Simulation summary

Crystal	Space group	Case	Functional	Remark	Result	experimental value
gallium niobate	C2/m, no. 12	tin incorporated on the gallium sublattice (SnGa), 1/6 substitution	HSE	-	computed largest spacing between adjacent energy levels near the Fermi level 3.887 eV; computed HOMO-LUMO energy gap ΔEHL 1.408 eV; total magnetic moment per cell 1 μB; largest single-site spin moment (m_max) 0.432 μB	-
KLi₃Ta₄O₁₂	Im3̄, no. 204	-	M06-2X	-	computed largest spacing between adjacent energy levels near the Fermi level 7.819 eV; computed HOMO-LUMO energy gap ΔEHL 7.819 eV	-
tristrontium silicate	P4/ncc, no. 130	rhenium incorporated on the strontium sublattice (ReSr) (6-fold site), 1/12 substitution	r²SCAN	-	computed largest spacing between adjacent energy levels near the Fermi level 1.728 eV; computed HOMO-LUMO energy gap ΔEHL 1.728 eV	-
In₂S₂Se	I4₁md, no. 109	phosphorus incorporated on the sulfur sublattice (PS), 1/16 substitution	DSH	-	computed largest spacing between adjacent energy levels near the Fermi level 2.487 eV; computed HOMO-LUMO energy gap ΔEHL 2.487 eV; total magnetic moment per cell 1 μB; largest single-site spin moment (m_max) 0.487 μB	-
wolframite-type MgMoO4	P2/c	Ir substituting for Mg, 1 in 4	DSH	doubtful	computed largest spacing between adjacent energy levels near the Fermi level 1.237 eV	undoped MgMoO4 (C2/m): band gap 4.97 eV (single crystal, optical absorption edge)
BaCu₂O₄	I4₁/a, no. 88	-	HSE	-	computed largest spacing between adjacent energy levels near the Fermi level 2.163 eV; computed HOMO-LUMO energy gap ΔEHL 2.163 eV	-
Ni₃Zn₂O₈	C2/m, no. 12	-	r²SCAN	-	computed largest spacing between adjacent energy levels near the Fermi level 0.913 eV; computed HOMO-LUMO energy gap ΔEHL 0.913 eV	-
Sc₂BiSbTe₆	Cm, no. 8	neutral scandium monovacancy (VSc) (site 1 of 2), periodic cell with 30 atoms	HSE06+D3(BJ)	doubtful: the moment doesn't fit the electron count, so bands are partly filled on this k-mesh	computed largest spacing between adjacent energy levels near the Fermi level 0.562 eV; computed HOMO-LUMO energy gap ΔEHL 0.000 eV; total magnetic moment per cell 2.5 μB; largest single-site spin moment (m_max) 0.491 μB	-